Calculated properties

- MgPdGa (P-6m2, no. 187): WC volume 16.2 Å³/atom
- Y<sub>2</sub>ScSi<sub>6</sub> (P6/mmm, no. 191): r²SCAN volume 18.4 Å³/atom
- RuAl<sub>2</sub> (Fm-3m, no. 225): vdW-DF-C09 volume 16.9 Å³/atom
- sodium tantalum oxide (Cmmm, no. 65): r²SCAN volume 12.8 Å³/atom [measured: NaTaO3 (Pnma): volume 12.54 Å³/atom (diffraction)]
- Ag8Al (I4/mmm), -1.5% biaxial strain in the (110) plane: r²SCAN volume 16.9 Å³/atom
- LaTi<sub>2</sub>TaO<sub>8</sub> (I-4m2, no. 119): r²SCAN volume 13.1 Å³/atom
- HfScTa<sub>2</sub>Ga<sub>2</sub> (Imma, no. 74): HSE06 volume 19.1 Å³/atom
- Au2Ni4MnMgN2 (I4/mmm), -1% (100) biaxial strain: HSE03 (remark: not the ground state; doubtful) volume 12.0 Å³/atom